## rutile FeF2 (space group P42/mnm), -1% biaxial strain parallel to (001)
r2SCAN results
largest spin moment on one atom: 3.682 μB
energy relative to the unstrained cell: 1.271 meV/atom
mean in-plane stress, positive in tension: -1.365 GPa
experimental value: unstrained FeF2 (rutile, P42/mnm): ordered moment 3.93 μB (single crystal, for Fe, high-energy nonresonant magnetic x-ray diffraction)